Calculated properties

compound & symmetry & system & functional & result & measured \\
\hline
La₃YO & Pm-3m, No. 221 & at p = 2 GPa & PBEsol & lowest optical phonon at the zone centre (negative if imaginary) 90.33 cm⁻¹ & - \\
VAu₄ & C2/m, No. 12 & - & PBEsol+SOC & density of states within about 0.4 eV of the Fermi level 0.777 states/eV per atom; largest spin moment on one atom 2.005 μB; largest orbital moment on one atom, in size 0.070 μB & VAu4 (I4/m): ordered moment = 1 μB (for V, pulsed-field magnetization) \\
Ti₂NbV₂Fe & C2/m, No. 12 & (100) plane strained biaxially by -3% & PBEsol & energy relative to the unstrained cell 23.10 meV/atom; mean in-plane stress, positive in tension -8.508 GPa & - \\
NbCoNiAl & F-43m, No. 216 & +1% [111] uniaxial strain & optB88-vdW & density of states within about 0.2 eV of the Fermi level 0.990 states/eV per atom; mean Fermi velocity 2.159 10⁵ m/s; spin polarisation near the Fermi level -25.91 %; largest spin moment on one atom 0.561 μB & - \\